Relaxed structures from a DFT study of Cu on Ge's site in GeSi (F-43m)

They can include metastable forms and reference structures, such as a clean host or a free molecule. Learned potentials proposed many of the starting structures, and made any amorphous part.

A periodic cell (CuGe26Si27, atomic moments summing to 0.5 μB), relaxed in r2SCAN with forces of up to 0.21 eV/Å left:
54
Lattice="-8.3202 0 8.3202 0 8.3202 8.3202 -8.3202 8.3202 0" pbc="T T T"
Ge -2.754 0.037 2.746
Ge -8.339 5.588 2.751
Si -4.162 4.155 4.153
Si -6.92 6.929 4.155
Si -9.693 9.713 4.163
Ge -2.768 2.789 5.547
Ge -11.093 5.554 5.543
Ge -8.311 8.315 5.545
Ge -5.57 0.037 5.558
Ge -5.557 5.529 5.551
Si -6.944 4.111 6.928
Si -9.697 6.928 6.936
Si -4.163 6.932 6.913
Si -12.472 9.711 6.942
Si -6.934 9.715 6.928
Si -9.705 12.503 6.929
Cu -8.322 0.073 8.312
Ge -8.321 5.518 8.313
Ge -13.888 5.592 8.296
Ge -2.749 5.598 8.325
Ge -11.089 8.315 8.323
Ge -5.552 8.314 8.307
Ge -13.888 11.061 8.348
Ge -8.319 11.113 8.315
Si -9.62 15.328 9.634
Si -9.704 4.11 9.692
Si -12.479 6.929 9.713
Si -6.947 6.928 9.69
Si -15.289 9.55 9.676
Si -9.706 9.715 9.7
Si -4.167 9.714 9.682
Si -12.482 12.478 9.7
Si -6.935 12.507 9.699
Ge -11.084 5.529 11.077
Ge -5.55 5.556 11.083
Ge -13.848 8.339 11.106
Ge -8.329 8.316 11.085
Ge -16.603 11.063 11.07
Ge -11.094 11.105 11.09
Ge -5.556 11.107 11.078
Si -9.723 6.931 12.472
Si -12.477 9.706 12.477
Si -6.952 9.717 12.467
Si -15.254 12.479 12.474
Si -9.702 12.482 12.474
Si -12.48 15.246 12.474
Ge -8.306 5.594 13.88
Ge -11.105 8.345 13.85
Ge -13.863 11.105 13.861
Ge -8.372 11.063 13.875
Si -9.663 9.56 15.283
Si -12.477 12.481 15.253
Si -15.328 15.327 15.327
Ge -11.077 11.061 16.587

A periodic cell (CuGe63Si64, charge +1), relaxed in r2SCAN:
128
Lattice="-11.0936 0 11.0936 0 11.0936 11.0936 -11.0936 11.0936 0" pbc="T T T"
Ge -11.093 8.389 2.747
Ge -11.072 13.806 2.744
Ge -2.777 0.042 2.778
Ge -5.556 2.787 2.769
Ge -2.761 5.516 2.761
Ge -8.327 5.571 2.766
Ge -8.26 11.087 2.834
Si -4.16 4.154 4.16
Si -6.932 6.933 4.161
Si -9.69 9.703 4.184
Si -12.475 12.485 4.18
Ge -5.547 0.027 5.546
Ge -8.322 2.788 5.534
Ge -5.547 5.549 5.546
Ge -11.097 5.554 5.543
Ge -13.866 8.331 5.548
Ge -2.775 8.308 5.531
Ge -5.547 11.089 5.546
Ge -2.771 2.789 5.56
Ge -8.316 8.307 5.566
Ge -11.087 11.093 5.559
Si -6.933 4.154 6.932
Si -9.709 6.915 6.945
Si -4.161 6.932 6.932
Si -12.476 9.704 6.941
Si -6.936 9.707 6.939
Si -15.244 12.478 6.943
Si -9.706 12.488 6.94
Si -12.478 15.266 6.942
Ge -8.316 0.042 8.313
Ge -5.534 2.789 8.321
Ge -8.332 5.517 8.332
Ge -2.765 5.572 8.328
Ge -16.639 8.331 8.32
Ge -11.092 8.313 8.325
Ge -5.56 8.309 8.319
Ge -13.859 11.093 8.328
Ge -8.324 11.097 8.324
Ge -11.091 13.881 8.326
Si -9.727 4.107 9.718
Si -12.479 6.92 9.707
Si -6.945 6.917 9.708
Si -15.246 9.704 9.711
Si -9.709 9.702 9.709
Si -4.177 9.71 9.691
Si -18.008 12.483 9.712
Si -12.477 12.489 9.709
Si -6.94 12.488 9.706
Si -15.245 15.266 9.709
Si -9.706 15.272 9.707
Si -12.472 18.059 9.713
Cu -11.1 0.112 11.086
Ge -11.094 5.529 11.092
Ge -16.643 5.554 11.091
Ge -5.543 5.554 11.093
Ge -13.862 8.313 11.094
Ge -8.325 8.313 11.093
Ge -19.446 8.392 11.093
Ge -2.731 8.402 11.09
Ge -16.628 11.094 11.099
Ge -11.094 11.097 11.093
Ge -5.558 11.094 11.088
Ge -19.448 13.802 11.111
Ge -2.748 13.812 11.063
Ge -13.861 13.881 11.095
Ge -8.325 13.881 11.091
Ge -11.092 16.665 11.095
Si -12.466 4.107 12.461
Si -15.242 6.915 12.478
Si -9.71 6.919 12.477
Si -18.005 9.704 12.495
Si -12.478 9.702 12.477
Si -6.942 9.705 12.474
Si -20.787 12.291 12.502
Si -15.247 12.488 12.48
Si -9.71 12.489 12.476
Si -4.174 12.486 12.47
Si -18.038 15.229 12.483
Si -12.481 15.272 12.479
Si -6.94 15.267 12.478
Si -15.239 18.059 12.478
Si -9.712 18.059 12.476
Si -12.428 20.928 12.453
Ge -16.623 8.307 13.869
Ge -11.094 8.313 13.861
Ge -5.55 8.333 13.865
Ge -13.863 11.097 13.862
Ge -8.329 11.094 13.857
Ge -16.634 13.874 13.87
Ge -11.095 13.882 13.861
Ge -19.416 16.63 13.864
Ge -13.863 16.672 13.862
Si -12.478 6.916 15.241
Si -15.249 9.707 15.249
Si -9.713 9.706 15.245
Si -12.481 12.488 15.245
Si -6.943 12.479 15.242
Si -20.797 15.232 15.245
Si -15.249 15.27 15.249
Si -9.709 15.268 15.245
Si -18.032 18.023 15.248
Si -12.476 18.052 15.243
Si -17.997 12.488 15.283
Si -15.253 20.795 15.253
Ge -11.092 5.553 16.643
Ge -8.321 8.333 16.636
Ge -11.099 11.095 16.629
Ge -19.409 13.874 16.646
Ge -13.871 13.874 16.633
Ge -16.641 16.654 16.639
Si -12.496 9.708 18.007
Si -15.284 12.488 17.995
Si -9.716 12.488 18.01
Si -12.483 15.239 18.027
Si -18.03 15.269 18.031
Si -15.249 18.024 18.03
Si -20.803 18.056 18.039
Si -18.027 20.795 18.026
Ge -11.094 8.397 19.449
Ge -13.925 11.097 19.353
Ge -11.127 13.816 19.432
Ge -16.646 13.873 19.409
Ge -13.867 16.631 19.413
Ge -19.418 16.672 19.417
Si -12.491 12.309 20.779
Si -15.248 15.235 20.797
Si -18.037 18.054 20.803
Si -20.834 20.928 20.843

A periodic cell (CuGe63Si64, atomic moments summing to 0.5 μB), relaxed in r2SCAN:
128
Lattice="-11.0936 0 11.0936 0 11.0936 11.0936 -11.0936 11.0936 0" pbc="T T T"
Ge -2.727 0.025 2.728
Ge -5.544 2.774 2.769
Ge -8.322 5.549 2.772
Ge -11.096 8.355 2.754
Si -4.161 4.158 4.159
Si -6.936 6.936 4.158
Si -9.692 9.708 4.159
Si -12.465 12.487 4.156
Ge -5.548 0.014 5.546
Ge -8.323 2.775 5.547
Ge -2.772 2.775 5.545
Ge -5.548 5.553 5.545
Ge -13.867 8.334 5.543
Ge -11.084 11.093 5.544
Ge -8.321 8.319 5.554
Si -6.934 4.158 6.933
Si -9.708 6.925 6.936
Si -4.16 6.935 6.933
Si -12.475 9.712 6.933
Si -6.931 9.708 6.932
Si -15.252 12.48 6.937
Si -9.707 12.486 6.935
Si -12.481 15.258 6.93
Ge -5.551 2.775 8.323
Ge -8.329 5.532 8.329
Ge -13.867 5.552 8.32
Ge -2.773 5.551 8.321
Ge -16.645 8.334 8.321
Ge -11.093 8.32 8.319
Ge -5.55 8.32 8.322
Ge -13.865 11.093 8.322
Ge -8.321 11.095 8.319
Ge -11.092 13.877 8.321
Ge -8.369 0.025 8.364
Si -9.72 4.124 9.711
Si -12.477 6.933 9.71
Si -6.937 6.926 9.707
Si -15.255 9.712 9.712
Si -9.708 9.707 9.707
Si -4.155 9.716 9.691
Si -18.035 12.484 9.723
Si -12.481 12.487 9.705
Si -6.936 12.485 9.706
Si -15.257 15.257 9.706
Si -9.708 15.267 9.707
Si -12.484 18.038 9.702
Cu -11.102 0.104 11.086
Ge -11.095 5.534 11.092
Ge -5.541 5.554 11.096
Ge -13.868 8.32 11.094
Ge -8.321 8.319 11.093
Ge -19.442 8.362 11.091
Ge -2.737 8.371 11.092
Ge -16.644 11.094 11.102
Ge -11.095 11.098 11.092
Ge -5.544 11.096 11.085
Ge -19.444 13.835 11.124
Ge -13.866 13.876 11.094
Ge -8.323 13.877 11.092
Ge -11.094 16.66 11.094
Si -12.374 20.866 12.402
Si -12.474 4.125 12.469
Si -15.252 6.925 12.479
Si -9.713 6.929 12.474
Si -18.032 9.71 12.494
Si -12.48 9.707 12.479
Si -6.934 9.713 12.472
Si -20.827 12.349 12.466
Si -15.253 12.486 12.48
Si -9.709 12.487 12.478
Si -4.151 12.489 12.46
Si -18.036 15.246 12.48
Si -12.481 15.267 12.479
Si -6.93 15.257 12.479
Si -15.242 18.05 12.475
Si -9.702 18.038 12.485
Ge -22.155 13.841 13.845
Ge -13.859 5.532 13.858
Ge -8.321 5.55 13.865
Ge -16.636 8.32 13.865
Ge -11.094 8.319 13.866
Ge -5.544 8.334 13.863
Ge -19.389 11.118 13.895
Ge -13.868 11.095 13.866
Ge -8.325 11.093 13.862
Ge -16.64 13.876 13.868
Ge -11.096 13.877 13.864
Ge -13.867 16.662 13.864
Si -12.48 6.926 15.249
Si -12.481 12.485 15.25
Si -6.937 12.479 15.247
Si -20.8 15.25 15.249
Si -12.478 18.043 15.248
Si -15.233 20.805 15.231
Si -15.256 9.708 15.255
Si -9.715 9.713 15.252
Si -18.012 12.486 15.269
Si -15.252 15.262 15.252
Si -9.708 15.258 15.256
Si -18.029 18.032 15.25
Ge -11.09 5.555 16.645
Ge -13.866 8.319 16.635
Ge -8.323 8.334 16.641
Ge -16.642 11.103 16.639
Ge -11.102 11.096 16.643
Ge -19.413 13.876 16.642
Ge -13.869 13.874 16.637
Ge -11.1 16.649 16.633
Ge -16.641 16.654 16.639
Si -12.497 9.714 18.029
Si -15.271 12.486 18.008
Si -9.726 12.491 18.032
Si -18.029 15.263 18.028
Si -12.483 15.257 18.024
Si -20.805 18.047 18.035
Si -15.253 18.032 18.029
Si -18.05 20.805 18.047
Ge -11.095 8.365 19.439
Ge -13.893 11.127 19.386
Ge -16.643 13.875 19.412
Ge -11.137 13.851 19.425
Ge -19.416 16.662 19.414
Si -12.454 12.367 20.813
Si -15.252 15.253 20.798
Si -18.036 18.046 20.803
Si -20.892 20.866 20.894
Ge -13.847 13.845 22.144
Ge -16.647 16.649 22.181

A periodic cell (CuGe26Si27, charge +1), relaxed in HSE06 with forces of up to 0.10 eV/Å left:
54
Lattice="-8.3202 0 8.3202 0 8.3202 8.3202 -8.3202 8.3202 0" pbc="T T T"
Ge -2.751 5.491 2.747
Ge -2.787 0.087 2.78
Ge -8.314 5.597 2.767
Ge -5.476 8.281 2.841
Ge -8.3 11.043 2.755
Si -4.161 4.155 4.154
Si -6.915 6.922 4.193
Si -9.695 9.721 4.192
Ge -5.538 0.088 5.524
Ge -11.09 5.556 5.545
Ge -2.831 8.297 5.483
Ge -2.759 2.81 5.557
Ge -5.565 5.492 5.566
Ge -8.312 8.312 5.557
Ge -5.554 11.105 5.55
Si -6.965 4.095 6.939
Si -9.696 6.928 6.939
Si -4.193 6.93 6.908
Si -12.447 9.719 6.939
Si -6.94 9.72 6.934
Si -9.695 12.518 6.938
Cu -8.324 0.138 8.31
Ge -8.32 5.516 8.313
Ge -13.877 5.602 8.322
Ge -2.756 5.612 8.3
Ge -11.079 8.313 8.322
Ge -5.562 8.312 8.307
Ge -13.89 11.038 8.328
Ge -8.319 11.116 8.316
Si -9.69 4.095 9.675
Si -12.444 6.923 9.718
Si -6.948 6.93 9.688
Si -9.702 9.721 9.694
Si -4.192 9.723 9.681
Si -12.484 12.478 9.71
Si -6.944 12.521 9.692
Si -9.689 15.325 9.716
Si -15.203 9.518 9.77
Ge -5.554 5.556 11.079
Ge -8.329 8.315 11.073
Ge -11.085 11.105 11.08
Ge -5.561 11.127 11.069
Si -9.728 6.929 12.438
Si -6.952 9.728 12.437
Si -12.476 9.739 12.478
Si -15.244 12.481 12.474
Si -9.713 12.488 12.471
Si -12.482 15.233 12.473
Ge -8.331 5.606 13.868
Ge -8.364 11.048 13.862
Si -9.744 9.544 15.193
Si -12.48 12.485 15.241
Si -15.25 15.323 15.251
Ge -11.083 11.044 16.598

A periodic cell (CuGe26Si27, net moment 1 μB), relaxed in HSE06:
54
Lattice="-8.3202 0 8.3202 0 8.3202 8.3202 -8.3202 8.3202 0" pbc="T T T"
Ge -2.74 0.046 2.734
Ge -8.315 5.564 2.766
Si -4.162 4.161 4.153
Si -6.916 6.933 4.16
Si -9.69 9.719 4.16
Ge -2.775 2.775 5.541
Ge -11.094 5.555 5.543
Ge -8.312 8.313 5.543
Ge -5.583 0.047 5.571
Ge -5.555 5.527 5.555
Si -6.947 4.122 6.927
Si -9.7 6.935 6.935
Si -4.16 6.94 6.909
Si -12.479 9.716 6.945
Si -6.934 9.715 6.929
Si -9.711 12.487 6.923
Cu -8.327 0.097 8.309
Ge -8.321 5.523 8.313
Ge -13.879 5.571 8.318
Ge -2.754 5.581 8.307
Ge -11.094 8.313 8.322
Ge -5.547 8.313 8.307
Ge -13.888 11.069 8.34
Ge -8.319 11.105 8.315
Si -9.705 4.122 9.688
Si -12.479 6.933 9.717
Si -6.943 6.935 9.691
Si -15.263 9.583 9.708
Si -9.707 9.716 9.699
Si -4.159 9.721 9.675
Si -12.481 12.483 9.704
Si -6.928 12.489 9.707
Si -9.622 15.27 9.653
Ge -11.083 5.526 11.076
Ge -5.549 5.556 11.084
Ge -13.843 8.332 11.114
Ge -8.328 8.315 11.086
Ge -16.611 11.075 11.074
Ge -11.094 11.101 11.088
Ge -5.546 11.091 11.085
Si -9.727 6.938 12.47
Si -12.48 9.714 12.475
Si -6.957 9.724 12.471
Si -15.25 12.485 12.475
Si -9.71 12.488 12.472
Si -12.481 15.249 12.474
Ge -11.11 8.344 13.842
Ge -8.328 5.575 13.871
Ge -13.865 11.102 13.861
Ge -8.37 11.077 13.867
Si -9.689 9.6 15.248
Si -12.481 12.487 15.247
Si -15.317 15.27 15.318
Ge -11.08 11.072 16.587

A periodic cell (CuGe26Si27, charge -3), relaxed in HSE06:
54
Lattice="-8.3202 0 8.3202 0 8.3202 8.3202 -8.3202 8.3202 0" pbc="T T T"
Si -6.94 6.946 4.118
Si -9.718 9.723 4.142
Si -4.162 4.189 4.157
Ge -5.556 5.575 5.548
Ge -8.325 8.319 5.532
Ge -2.765 2.795 5.553
Si -6.923 4.144 6.924
Si -9.709 6.933 6.932
Si -4.127 6.941 6.937
Si -12.495 9.723 6.922
Si -6.933 9.713 6.931
Si -9.702 12.531 6.938
Ge -8.319 5.527 8.321
Ge -11.105 8.321 8.317
Ge -5.535 8.319 8.325
Ge -8.32 11.109 8.32
Cu -8.313 16.58 8.328
Ge -13.895 11.056 8.361
Ge -11.07 13.891 8.384
Si -15.386 9.603 9.571
Si -9.64 15.372 9.63
Si -9.716 4.144 9.716
Si -12.518 6.944 9.7
Si -6.93 6.931 9.711
Si -9.706 9.713 9.71
Si -4.145 9.723 9.719
Si -12.487 12.466 9.685
Si -6.941 12.537 9.699
Ge -13.913 8.385 11.044
Ge -11.089 5.575 11.086
Ge -8.315 8.319 11.108
Ge -16.599 11.055 11.062
Ge -11.104 11.086 11.112
Ge -5.56 11.116 11.082
Ge -13.864 13.839 11.098
Ge -8.39 13.898 11.064
Ge -11.089 16.597 11.088
Si -9.702 6.942 12.517
Si -12.476 9.661 12.485
Si -6.921 9.723 12.498
Si -15.279 12.466 12.474
Si -9.674 12.464 12.492
Si -12.478 15.252 12.482
Ge -11.043 8.378 13.92
Ge -8.36 11.049 13.905
Ge -13.85 11.087 13.855
Ge -11.092 13.837 13.866
Ge -16.575 13.893 13.894
Ge -13.871 16.597 13.874
Si -12.467 12.465 15.283
Si -15.328 15.373 15.325
Si -9.564 9.587 15.399
Ge -11.058 11.049 16.6
Ge -13.894 13.895 16.572

A periodic cell (CuGe26Si27, charge -2, net moment 1 μB), relaxed in HSE06:
54
Lattice="-8.3202 0 8.3202 0 8.3202 8.3202 -8.3202 8.3202 0" pbc="T T T"
Ge -5.542 2.768 2.776
Si -6.925 6.945 4.122
Si -9.699 9.722 4.136
Si -4.16 4.179 4.161
Ge -2.779 2.763 5.543
Ge -5.553 5.566 5.55
Ge -8.316 8.317 5.53
Si -6.925 4.146 6.928
Si -9.703 6.941 6.937
Si -4.122 6.942 6.921
Si -12.507 9.72 6.943
Si -6.931 9.707 6.936
Si -9.717 12.492 6.924
Cu -8.316 0.014 8.324
Ge -8.318 5.531 8.322
Ge -11.111 8.316 8.325
Ge -5.525 8.313 8.317
Ge -8.321 11.102 8.321
Ge -13.888 11.082 8.371
Ge -11.074 13.875 8.35
Si -15.354 9.635 9.615
Si -9.597 15.284 9.6
Si -9.714 4.146 9.716
Si -12.521 6.946 9.716
Si -6.934 6.943 9.707
Si -9.706 9.706 9.71
Si -4.135 9.722 9.7
Si -12.479 12.48 9.701
Si -6.926 12.495 9.714
Ge -11.048 16.619 11.049
Ge -11.093 5.566 11.087
Ge -8.323 8.313 11.116
Ge -13.903 8.392 11.061
Ge -16.592 11.084 11.075
Ge -11.1 11.088 11.107
Ge -13.863 13.863 11.098
Ge -8.352 13.874 11.077
Si -9.721 6.941 12.517
Si -12.477 9.676 12.483
Si -6.94 9.724 12.504
Si -15.26 12.48 12.482
Si -9.693 12.477 12.485
Si -12.477 15.264 12.484
Ge -11.056 8.39 13.904
Ge -13.855 11.087 13.86
Ge -8.365 11.079 13.893
Ge -16.612 13.872 13.883
Ge -11.093 13.858 13.869
Ge -13.914 16.619 13.912
Si -12.477 12.477 15.268
Si -9.6 9.626 15.355
Si -15.367 15.284 15.358
Ge -11.066 11.077 16.594
Ge -13.888 13.877 16.609

A periodic cell (CuGe26Si27, charge -1, net moment 2 μB), relaxed in HSE06 with forces of up to 0.11 eV/Å left:
54
Lattice="-8.3202 0 8.3202 0 8.3202 8.3202 -8.3202 8.3202 0" pbc="T T T"
Ge -2.771 0.022 2.763
Si -4.161 4.168 4.152
Si -6.925 6.933 4.152
Si -9.703 9.724 4.16
Ge -5.551 0.022 5.542
Ge -2.766 2.792 5.549
Ge -8.318 8.315 5.54
Ge -5.557 5.533 5.553
Si -6.942 4.121 6.925
Si -9.701 6.928 6.932
Si -4.159 6.938 6.917
Si -12.475 9.722 6.933
Si -6.936 9.716 6.929
Si -9.702 12.516 6.931
Cu -8.327 0.039 8.308
Ge -8.322 5.515 8.314
Ge -2.753 5.587 8.331
Ge -11.092 8.313 8.316
Ge -5.548 8.316 8.313
Ge -13.892 11.052 8.343
Ge -8.319 11.11 8.316
Si -9.709 4.12 9.696
Si -12.483 6.935 9.71
Si -6.94 6.927 9.694
Si -15.285 9.567 9.675
Si -9.705 9.715 9.699
Si -4.161 9.727 9.689
Si -12.482 12.479 9.693
Si -6.937 12.519 9.698
Si -9.65 15.337 9.665
Ge -11.081 5.535 11.077
Ge -5.549 5.537 11.087
Ge -13.852 8.334 11.104
Ge -8.32 8.315 11.087
Ge -16.608 11.052 11.066
Ge -11.094 11.099 11.09
Ge -5.557 11.108 11.077
Ge -8.344 13.898 11.076
Si -9.718 6.939 12.477
Si -12.479 9.708 12.474
Si -6.945 9.728 12.472
Si -15.263 12.478 12.475
Si -9.697 12.482 12.474
Si -12.479 15.247 12.475
Ge -8.3 5.586 13.879
Ge -11.105 8.342 13.851
Ge -13.865 11.097 13.86
Ge -8.369 11.057 13.878
Ge -11.093 13.856 13.863
Si -9.67 9.581 15.277
Si -12.48 12.48 15.258
Si -15.293 15.338 15.3
Ge -11.073 11.055 16.587
Ge -13.882 13.901 16.613

A periodic cell (CuGe26Si27, charge -1), relaxed in HSE06 with forces of up to 0.11 eV/Å left:
54
Lattice="-8.3202 0 8.3202 0 8.3202 8.3202 -8.3202 8.3202 0" pbc="T T T"
Ge -2.684 0.005 2.68
Si -6.916 6.949 4.13
Si -9.682 9.714 4.131
Si -4.163 4.167 4.153
Ge -2.796 2.737 5.522
Ge -0.014 5.535 5.545
Ge -11.096 5.56 5.54
Ge -5.548 5.557 5.542
Ge -8.312 8.315 5.531
Si -6.931 4.153 6.925
Si -9.705 6.946 6.932
Si -4.132 6.949 6.907
Si -6.924 9.71 6.919
Si -9.729 12.445 6.907
Si -12.511 9.71 6.953
Cu -8.315 0.069 8.318
Ge -8.318 5.545 8.315
Ge -11.107 8.315 8.323
Ge -5.533 8.314 8.304
Ge -8.321 11.086 8.312
Ge -11.076 13.865 8.305
Ge -5.567 13.865 8.317
Ge -13.884 11.1 8.361
Si -15.335 9.654 9.641
Si -9.557 15.202 9.566
Si -9.71 4.155 9.701
Si -12.513 6.95 9.715
Si -6.935 6.948 9.699
Si -9.716 9.711 9.708
Si -4.134 9.712 9.675
Si -12.479 12.491 9.701
Si -6.917 12.452 9.717
Ge -11.1 5.556 11.081
Ge -5.54 5.564 11.09
Ge -8.331 8.316 11.099
Ge -13.893 8.39 11.065
Ge -16.597 11.108 11.079
Ge -11.103 11.1 11.1
Ge -5.529 11.062 11.101
Ge -8.312 13.859 11.082
Si -9.729 6.945 12.493
Si -12.479 9.686 12.476
Si -6.957 9.716 12.494
Si -15.251 12.492 12.475
Si -9.704 12.488 12.477
Si -12.478 15.271 12.476
Ge -5.638 8.325 13.945
Ge -11.066 8.387 13.883
Ge -13.853 11.102 13.853
Ge -8.363 11.099 13.875
Si -9.623 9.645 15.314
Si -12.476 12.49 15.253
Si -15.409 15.201 15.378
Ge -11.073 11.093 16.589

A periodic cell (CuGe26Si27, charge +1), relaxed in DD-RSH-CAM:
54
Lattice="-8.3202 0 8.3202 0 8.3202 8.3202 -8.3202 8.3202 0" pbc="T T T"
Ge -2.75 5.488 2.745
Ge -2.792 0.09 2.783
Ge -8.316 5.598 2.768
Ge -5.474 8.281 2.841
Ge -8.296 11.042 2.754
Si -4.162 4.155 4.154
Si -6.915 6.923 4.195
Si -9.695 9.723 4.194
Ge -5.534 0.091 5.519
Ge -11.09 5.556 5.545
Ge -2.83 8.297 5.485
Ge -2.756 2.813 5.56
Ge -5.568 5.489 5.566
Ge -8.313 8.313 5.558
Si -6.966 4.091 6.939
Si -9.696 6.927 6.939
Si -4.197 6.93 6.906
Si -12.444 9.721 6.94
Si -6.939 9.722 6.933
Si -9.693 12.523 6.94
Cu -8.318 0.12 8.315
Ge -8.32 5.515 8.313
Ge -13.874 5.603 8.32
Ge -2.76 5.612 8.302
Ge -11.078 8.313 8.321
Ge -5.564 8.313 8.307
Ge -13.89 11.037 8.331
Ge -8.319 11.116 8.315
Si -9.689 4.092 9.673
Si -12.442 6.923 9.718
Si -6.948 6.929 9.688
Si -9.703 9.722 9.694
Si -4.195 9.725 9.68
Si -12.486 12.478 9.707
Si -6.947 12.526 9.688
Si -9.708 15.315 9.729
Si -15.195 9.532 9.776
Ge -5.554 5.556 11.078
Ge -8.329 8.315 11.072
Ge -11.085 11.109 11.08
Ge -5.564 11.131 11.067
Si -9.73 6.929 12.435
Si -6.953 9.73 12.435
Si -12.475 9.742 12.479
Si -15.247 12.481 12.472
Si -9.711 12.487 12.473
Si -12.482 15.234 12.473
Ge -8.33 5.607 13.865
Ge -8.368 11.043 13.865
Ge -13.874 11.108 13.87
Si -9.744 9.545 15.195
Si -12.477 12.483 15.244
Si -15.235 15.313 15.234
Ge -11.081 11.04 16.595

A periodic cell (CuGe26Si27, net moment 1 μB), relaxed in DD-RSH-CAM:
54
Lattice="-8.3202 0 8.3202 0 8.3202 8.3202 -8.3202 8.3202 0" pbc="T T T"
Ge -2.745 0.048 2.737
Ge -8.317 5.564 2.769
Si -4.162 4.161 4.153
Si -6.916 6.935 4.16
Si -9.689 9.72 4.161
Ge -2.773 2.778 5.543
Ge -11.094 5.556 5.542
Ge -8.313 8.314 5.544
Ge -5.58 0.048 5.566
Ge -5.556 5.528 5.555
Si -6.947 4.121 6.926
Si -9.7 6.934 6.936
Si -4.162 6.942 6.908
Si -12.478 9.718 6.945
Si -6.933 9.717 6.928
Si -9.71 12.492 6.925
Cu -8.321 0.071 8.313
Ge -8.321 5.522 8.313
Ge -13.875 5.57 8.316
Ge -2.759 5.581 8.307
Ge -11.093 8.314 8.322
Ge -5.549 8.314 8.307
Ge -13.89 11.068 8.342
Ge -8.319 11.106 8.315
Si -9.706 4.121 9.689
Si -12.478 6.936 9.717
Si -6.944 6.935 9.691
Si -15.263 9.591 9.707
Si -9.708 9.718 9.7
Si -4.161 9.722 9.675
Si -12.484 12.482 9.702
Si -6.931 12.493 9.704
Si -9.643 15.26 9.67
Ge -11.083 5.527 11.075
Ge -5.549 5.557 11.084
Ge -13.845 8.336 11.111
Ge -8.328 8.315 11.085
Ge -16.609 11.074 11.072
Ge -11.096 11.104 11.09
Ge -5.549 11.095 11.083
Si -9.728 6.94 12.469
Si -12.478 9.713 12.476
Si -6.958 9.726 12.469
Si -15.252 12.483 12.472
Si -9.708 12.486 12.476
Si -12.481 15.253 12.474
Ge -11.106 8.348 13.846
Ge -8.327 5.575 13.866
Ge -13.864 11.105 13.86
Ge -8.373 11.073 13.871
Si -12.477 12.484 15.249
Si -9.684 9.598 15.256
Si -15.298 15.259 15.297
Ge -11.076 11.068 16.585

A periodic cell (CuGe26Si27, charge -3), relaxed in DD-RSH-CAM with forces of up to 0.13 eV/Å left:
54
Lattice="-8.3202 0 8.3202 0 8.3202 8.3202 -8.3202 8.3202 0" pbc="T T T"
Si -6.939 6.947 4.115
Si -9.718 9.726 4.143
Si -4.163 4.191 4.157
Ge -5.557 5.577 5.548
Ge -8.324 8.319 5.531
Ge -2.764 2.798 5.554
Si -6.922 4.144 6.923
Si -9.708 6.933 6.933
Si -4.125 6.942 6.936
Si -12.493 9.726 6.922
Si -6.932 9.713 6.931
Si -9.701 12.533 6.939
Ge -8.319 5.524 8.321
Ge -11.106 8.32 8.318
Ge -5.534 8.319 8.324
Ge -8.32 11.108 8.32
Cu -8.313 16.569 8.329
Ge -13.896 11.054 8.362
Ge -11.071 13.89 8.386
Si -15.387 9.605 9.57
Si -9.651 15.371 9.64
Si -9.718 4.144 9.717
Si -12.521 6.945 9.7
Si -6.931 6.931 9.71
Si -9.707 9.713 9.71
Si -4.146 9.726 9.718
Si -12.487 12.464 9.684
Si -6.943 12.539 9.698
Ge -13.915 8.39 11.042
Ge -11.089 5.577 11.086
Ge -8.315 8.319 11.109
Ge -16.597 11.053 11.061
Ge -11.105 11.086 11.114
Ge -5.561 11.119 11.08
Ge -13.866 13.836 11.097
Ge -8.393 13.898 11.064
Ge -11.094 16.6 11.093
Si -9.703 6.943 12.519
Si -12.476 9.658 12.485
Si -6.922 9.726 12.497
Si -15.28 12.464 12.474
Si -9.672 12.462 12.493
Si -12.478 15.248 12.483
Ge -11.041 8.383 13.922
Ge -8.362 11.046 13.907
Ge -13.849 11.087 13.855
Ge -11.09 13.834 13.868
Ge -16.573 13.893 13.894
Ge -13.866 16.6 13.869
Si -12.467 12.463 15.285
Si -15.318 15.373 15.315
Si -9.562 9.587 15.401
Ge -11.056 11.047 16.598
Ge -13.894 13.895 16.569

A periodic cell (CuGe26Si27, charge -2, net moment 1 μB), relaxed in DD-RSH-CAM:
54
Lattice="-8.3202 0 8.3202 0 8.3202 8.3202 -8.3202 8.3202 0" pbc="T T T"
Cu -8.316 8.322 0.005
Ge -5.542 2.769 2.776
Si -6.924 6.946 4.12
Si -9.698 9.723 4.136
Si -4.16 4.181 4.161
Ge -2.78 2.764 5.543
Ge -5.553 5.568 5.55
Ge -8.315 8.316 5.529
Si -6.924 4.145 6.927
Si -9.703 6.942 6.937
Si -4.12 6.943 6.92
Si -12.507 9.722 6.943
Si -6.931 9.707 6.935
Si -9.717 12.492 6.924
Ge -8.318 5.528 8.322
Ge -11.112 8.315 8.325
Ge -5.525 8.313 8.317
Ge -8.321 11.101 8.321
Ge -13.889 11.081 8.373
Ge -11.076 13.874 8.35
Si -15.355 9.637 9.613
Si -9.609 15.281 9.61
Si -9.715 4.145 9.716
Si -12.523 6.948 9.717
Si -6.935 6.943 9.706
Si -9.706 9.706 9.711
Si -4.135 9.724 9.699
Si -12.479 12.479 9.701
Si -6.927 12.496 9.714
Ge -11.092 5.567 11.086
Ge -8.324 8.313 11.117
Ge -13.905 8.397 11.058
Ge -16.59 11.084 11.075
Ge -11.101 11.087 11.108
Ge -13.863 13.863 11.097
Ge -8.353 13.874 11.078
Ge -11.051 16.621 11.052
Si -9.722 6.943 12.519
Si -12.477 9.674 12.483
Si -6.94 9.726 12.504
Si -15.26 12.479 12.481
Si -9.692 12.476 12.486
Si -12.477 15.264 12.484
Ge -11.053 8.394 13.907
Ge -13.853 11.087 13.859
Ge -8.368 11.077 13.895
Ge -16.611 13.871 13.882
Ge -11.092 13.857 13.869
Ge -13.911 16.621 13.909
Si -12.476 12.477 15.269
Si -15.357 15.281 15.347
Si -9.598 9.626 15.357
Ge -11.065 11.076 16.592
Ge -13.887 13.877 16.608
